Calculated properties

Ti₂HfMoSi₄ [No. 25], under 2 GPa pressure by DFT (PBE) (remark: doubtful) → electronic density of states near the Fermi level (within about 0.2 eV) 0.628 states/eV per atom
Pt₂SnTe₆ [No. 164], -3% [1-100] uniaxial strain by DFT-LDA → electronic density of states near the Fermi level (within about 0.2 eV) 0.472 states/eV per atom
In₂NP [No. 156] by revTPSS → electronic density of states near the Fermi level (within about 0.2 eV) 0.118 states/eV per atom
LaPt2GeSi [Pmm2] by DFT-LDA → electronic density of states near the Fermi level (within about 0.2 eV) 0.534 states/eV per atom
SnCd₄STe₄ [No. 160] by revTPSS → electronic density of states near the Fermi level (within about 0.2 eV) 0.212 states/eV per atom
Ti₄ZnGeC₂ [No. 187], biaxially strained by -1% in the (10-10) plane by DFT (PBEsol) → electronic density of states near the Fermi level (within about 0.2 eV) 0.509 states/eV per atom
AsRuO₃ [No. 160] by r2SCAN meta-GGA → electronic density of states near the Fermi level (within about 0.2 eV) 0.675 states/eV per atom
rock-salt TiC [Fm-3m], at 9 GPa by DFT-LDA → electronic density of states near the Fermi level (within about 0.2 eV) 0.151 states/eV per atom, average Fermi velocity 5.582 10⁵ m/s
RuCoNiSi6 [I4mm] by DFT-LDA → electronic density of states near the Fermi level (within about 0.2 eV) 0.376 states/eV per atom
Ti₂CuAl₃ [No. 8], biaxially strained by -0.75% in the (010) plane by r2SCAN meta-GGA → electronic density of states near the Fermi level (within about 0.2 eV) 0.671 states/eV per atom, strain energy 1.041 meV/atom, ⟨σ_∥⟩ (tension positive) -1.421 GPa
Pt₂Ni₃Ge₂Si₃ [No. 156], under 3 GPa pressure by r2SCAN meta-GGA → electronic density of states near the Fermi level (within about 0.2 eV) 0.417 states/eV per atom
NiI2 [R-3m], at 3 GPa by DFT-LDA → electronic density of states near the Fermi level (within about 0.2 eV) 1.093 states/eV per atom, average Fermi velocity 2.866 10⁵ m/s, near-E_F spin polarization 3.17 %, max. atomic spin moment m_s 0.799 μB; vs measured: NiI2 (R-3m) at ambient pressure: ordered moment 1.6 μB (for Ni, at 4.2 K)
Si₃C₂Ge [No. 44], +1.6% strain along the [100] axis, no transverse cell relaxation by DFT-LDA → electronic density of states near the Fermi level (within about 0.2 eV) 0.130 states/eV per atom
CrFeAl2Ge2 [P-4m2] by TPSS → electronic density of states near the Fermi level (within about 0.2 eV) 0.383 states/eV per atom, near-E_F spin polarization -28.50 %, max. atomic spin moment m_s 1.812 μB
fluorite-type MgH₂ by vdW-DF → electronic density of states near the Fermi level (within about 0.2 eV) 0.046 states/eV per atom, relative energy (rutile phase = 0) 134.8 meV/atom
MnIrB₂P₂ [No. 1], under 6 GPa pressure by DFT (PBEsol) (remark: doubtful: the cells may differ in a second way, such as a distortion that only some of them made, so their differences needn't come from the stated change) → electronic density of states near the Fermi level (within about 0.2 eV) 0.163 states/eV per atom